Task: estimate the DFT (PBEsol) result for ScNbO4 (Cmmm) (+3.6% shear strain between [100] and [001]).
Answer: theoretical smallest valence-to-conduction band gap at the same k-point 2.225 eV
In experiments on unstrained ScNbO4 (monoclinic wolframite-type, P2/c), the band gap is 4.8 eV (powder, UV-vis diffuse reflectance).

Task: estimate the DFT (PBEsol) result for tetragonal CaTiO3 (I4/mcm) (-2.4% biaxial strain in the (001) plane).
Answer: theoretical smallest valence-to-conduction band gap at the same k-point 2.382 eV
In the lab, unstrained CaTiO3 (orthorhombic perovskite, Pnma) shows a smallest direct gap of 3.5 eV (Gamma-Gamma, approximate).

Q: What does HSE06@PBE give for SrH4As2O8 (P-1)?
A: The theoretical smallest valence-to-conduction band gap at the same k-point is 5.748 eV.

Task: estimate the PBEsol0 result for Zn2NCl (P3m1) ((0001) in-plane biaxial strain of +2%).
Answer: theoretical smallest valence-to-conduction band gap at the same k-point 1.688 eV
Experimentally, unstrained Zn2NCl (Pna21) has a band gap of 3.21 eV.

Q: What does DFT (PBEsol) give for K2TaNbO6 (Amm2) ((001) in-plane biaxial strain of +1.5%)?
A: The theoretical smallest valence-to-conduction band gap at the same k-point is 1.758 eV.

Task: estimate the HSE06@PBE result for a sheet of SnMgO2 (-2% biaxial strain in its plane).
Answer: theoretical smallest valence-to-conduction band gap at the same k-point 3.319 eV

Task: estimate the HSE06@PBE result for S (P3221).
Answer: theoretical smallest valence-to-conduction band gap at the same k-point 3.292 eV

Task: estimate the DFT (LDA) result for ordered MnSe0.25Te0.75 (P4mm) ((001) in-plane biaxial strain of +0.5%).
Answer: theoretical smallest valence-to-conduction band gap at the same k-point 0.437 eV

Task: estimate the DFT (LDA) result for Na3SbSeS3 (R3m) ((0001) in-plane biaxial strain of -1.5%).
Answer: theoretical smallest valence-to-conduction band gap at the same k-point 1.559 eV

Task: estimate the hybrid DFT (HSE06) result for an isolated sheet of PbSb2Se2Te2 (remark: doubtful: the step to a band edge, which was taken from another method's bands, may not hold here).
Answer: theoretical smallest valence-to-conduction band gap at the same k-point 0.529 eV

Task: estimate the HSE06@PBE result for SnPbO2 (Cmc21).
Answer: theoretical smallest valence-to-conduction band gap at the same k-point 2.458 eV

Q: What does WC give for Pb2BiNbO6 (Amm2) (+2% axial strain in the [001] direction)?
A: The theoretical smallest valence-to-conduction band gap at the same k-point is 1.922 eV.

Q: What does PBE0@PBE give for orthorhombic tridymite (SiO2) (C2221) (-0.5% axial strain in the [100] direction)?
A: The theoretical smallest valence-to-conduction band gap at the same k-point is 8.137 eV.
Experimentally, unstrained SiO2 (P42/mnm) has an optical gap of 8.75 eV (single crystal, 290 K, optical absorption threshold).

Q: What does GW (G0W0@LDA) give for NaI (Fm-3m) ((001) in-plane biaxial strain of -1.2%)?
A: The theoretical smallest valence-to-conduction band gap at the same k-point is 5.705 eV.
In the lab, unstrained NaI (Fm-3m) shows a band gap of 5.89 eV.

Task: estimate the HSE06@PBE result for ZnCdGa4O8 (F-43m) ((001) in-plane biaxial strain of -1.5%).
Answer: theoretical smallest valence-to-conduction band gap at the same k-point 3.634 eV

Task: estimate the DFT (PBEsol) result for Sc2Au2O3Se3 (C2) (+0.5% axial strain in the [100] direction) (remark: doubtful: the gap is so narrow that the bands may be crossed or inverted).
Answer: theoretical smallest valence-to-conduction band gap at the same k-point 0.462 eV